According to GFN1-xTB (tight binding), TiO₂ (P3₁21) (biaxially strained by -1% in the (0001) plane) has a mean atomic volume of 16.9 A^3/atom. As measured, unstrained TiO2 (P42/mnm) has a volume of 10.39 Å³/atom (300 K, diffraction). According to r2SCAN, TiV3O8 (P2/m) (at 5 GPa) has a mean atomic volume of 9.8 A^3/atom. At the r2SCAN level, KHgCl₃ (Pm3̄m) shows a mean atomic volume of 29.4 A^3/atom. At the Stillinger-Weber (force field) level, ordered Zn₀.₂₅Hg₀.₇₅Se (P4̄3m) shows a mean atomic volume of 26.7 A^3/atom. At the r2SCAN level, HfMo₂TiO₈ (P2/m) (uniaxially strained by +1.5% along [001]) shows a mean atomic volume of 11.5 A^3/atom. At the PBEsol level, Nb2AsP (Imm2) (+0.75% uniaxial strain along [001]) shows a mean atomic volume of 16.4 A^3/atom. According to PBEsol, ScBa₂Cu₃O₇ (Pmmm) has a mean atomic volume of 12.5 A^3/atom. According to rSCAN, cubic PbTiO₃ has a mean atomic volume of 12.2 A^3/atom. As measured, PbTiO3 (P4mm) has a volume of 12.67 Å³/atom (158 K, diffraction).